DFT results

crystal & space group & experiment & functional & result \\
\hline
Si3As4 & P-43m & - & r²SCAN+rVV10 & modulus of rigidity (G) 47 GPa; E 115 GPa \\
Au$_8$Sn$_3$(010) surface & No. 2 & - & r2SCAN & work function Φ 4.70 eV \\
Cu$_4$FePd$_{15}$ & No. 123 & - & r2SCAN & volume 14.2 Å³/atom \\
InNSr & No. 129 & - & r2SCAN & volume 20.9 Å³/atom \\
Ba8AuSb5 & I-4 & - & r²SCAN+rVV10 & bulk modulus K 29 GPa \\
Ge$_6$Mn$_6$Sc & No. 191 & ordered moment = 1.94 μB (for Mn, 300 K, neutron powder diffraction) & r2SCAN & largest local moment 2.43 Bohr magnetons; saturation magnetisation μ_0M_s 0.00 T; absolute spin polarisation at the Fermi level 0.00 %; energy gain of the FM state over the most stable alternative spin configuration -15 meV per magnetic atom \\
Ir$_2$Ni$_3$ & No. 139 & - & r2SCAN & bulk modulus K 264 GPa \\
BaBiLaO$_6$Sr & No. 2 & - & r²SCAN+rVV10 & volume 16.3 Å³/atom \\
Cl$_7$CsMo$_3$(11-22) surface & No. 163 & - & r²SCAN+rVV10 & γ$_{surf}$ 0.24 J/m2 \\
AcIr$_2$ & No. 227 & - & r2SCAN & mass per unit volume 16.87 g/cm3; decomposition energy ΔE$_d$ (compound minus competing phases) -90 meV per atom; atomisation energy per atom 6.54 eV/atom; density of states at the Fermi level 0.32 per eV per atom \\
Br$_{16}$Ca$_5$HgPb$_2$ & No. 8 & - & HSEsol & heat of formation -1.70 eV/atom \\
MgRu2O6 & P42/mnm & - & r²SCAN+U & volume 10.7 Å³/atom \\
Cu2ZnSiSe2S2 & P1 & - & HSE06 & calculated direct band gap 2.44 eV; calculated band gap with SOC 2.42 eV \\
Ir$_2$WZn & No. 47 & - & r2SCAN & mass per unit volume 18.29 g/cm3; atomisation energy per atom 6.18 eV/atom; density of states at the Fermi level 0.427 per eV per atom \\
HfN$_2$Ti & No. 123 & - & r2SCAN & volume 10.7 Å³/atom \\
CaGeMg & No. 62 & - & r2SCAN & bulk modulus K 51 GPa \\